At the HSE06 level, Nb3SeI7 (#156) shows a theoretical direct gap E_g^dir of 1.18 eV. According to HSE06, K2CuTaSe4 (#70) has a theoretical direct gap E_g^dir of 2.98 eV. According to HSE06, Ag3VO4 (I-42m) has a theoretical direct gap E_g^dir of 2.36 eV. According to r2SCAN+U, CoMnF4 (#10) has a theoretical direct gap E_g^dir of 3.25 eV. At the HSE06 level, Na2LiVO4 (#121) shows a theoretical direct gap E_g^dir of 5.65 eV. At the HSEsol level, TlGa2TeCl5 (#2) shows a theoretical direct gap E_g^dir of 3.97 eV, a theoretical E_g^SOC of 3.73 eV, a density of 3.58 g/cm3 and a formation energy with respect to competing phases of 18 meV/atom. According to PBE, BaTe2 (#205) has a theoretical direct gap E_g^dir of 1.56 eV. At the HSE06 level, Ba2CO2F4 (#12) shows a theoretical direct gap E_g^dir of 7.83 eV. At the r2SCAN+U level, AgCoF5 (#83) shows a theoretical direct gap E_g^dir of 1.21 eV. According to r2SCANh, LiInSe2 (#166) has a theoretical direct gap E_g^dir of 2.06 eV, a density of 5.39 g/cm3 and a formation energy with respect to competing phases of 72 meV/atom. Experiment gives LiInSe2 (Pna21) a band gap of 2.83 eV (300 K, UV-vis-NIR transmission). Experiment gives LiInSe2 (orthorhombic, Pna21) a density of 4.47 g/cm³. At the HSE06 level, Ca2TiO4 (#227) shows a theoretical direct gap E_g^dir of 5.85 eV. At the r2SCANh level, MgZnPo2 (I-42d) shows a theoretical direct gap E_g^dir of 1.38 eV and a density of 6.18 g/cm3. According to HSE06, Mo2O5 (#2) has a theoretical direct gap E_g^dir of 1.77 eV. According to HSE06, KSbF6 (R-3) has a theoretical direct gap E_g^dir of 7.67 eV. At the HSE06 level, PbLuCuS3 (#63) shows a theoretical direct gap E_g^dir of 2.64 eV. According to r2SCAN, CsCu3S2 (#164) has a theoretical direct gap E_g^dir of 1.94 eV. At the HSE06 level, Na5AuBi2 (#12) shows a theoretical direct gap E_g^dir of 0.54 eV. At the HSE06 level, KRuO3 (R-3m) shows a theoretical direct gap E_g^dir of 2.36 eV. At the HSE06 level, ThNiPb (#216) shows a theoretical direct gap E_g^dir of 0.64 eV. At the HSE06 level, kesterite Na2ZnSnS4 shows a theoretical direct gap E_g^dir of 3.20 eV, a density of 2.98 g/cm3 and a formation energy with respect to competing phases of 5 meV/atom. When it is measured, the band gap is 3.1 eV (tetragonal). At the HSE06 level, AgAsS2 (#9) shows a theoretical direct gap E_g^dir of 1.57 eV. Experiment gives AgAsS2 (phase not stated) a smallest direct gap of 2.14 eV (293 K, photoconductivity spectral maximum). At the HSE06 level, half-Heusler ScPdBi shows a theoretical direct gap E_g^dir of 0.67 eV. According to rev-vdW-DF2, LiSO3F (C2/m) has a theoretical direct gap E_g^dir of 5.82 eV. At the HSE06 level, NaLuHf2O6 (#146) shows a theoretical direct gap E_g^dir of 6.38 eV. At the r2SCAN+rVV10 level, LiBaBi (#194) shows a theoretical direct gap E_g^dir of 1.03 eV. At the r2SCAN level, Ac2Cu2O5 (P42/mmc) shows a theoretical direct gap E_g^dir of 0.54 eV. At the HSE06 level, Rb2Mn3S4 (#69) shows a theoretical direct gap E_g^dir of 0.86 eV. At the HSE06 level, CsAu3Tl2P2 (R-3m) shows a theoretical direct gap E_g^dir of 1.16 eV. According to HSE06, MgTiN2 (R-3m) has a theoretical direct gap E_g^dir of 2.59 eV and a density of 4.30 g/cm3. According to HSE06, Cs2PtICl3 (#38) has a theoretical direct gap E_g^dir of 3.07 eV, a density of 4.00 g/cm3 and a formation energy with respect to competing phases of 4 meV/atom. At the HSE06 level, BaAlSiH (#164) shows a theoretical direct gap E_g^dir of 0.48 eV. According to B3LYP, Ac2NiMnO6 (R-3) has a theoretical direct gap E_g^dir of 3.81 eV and a density of 8.84 g/cm3.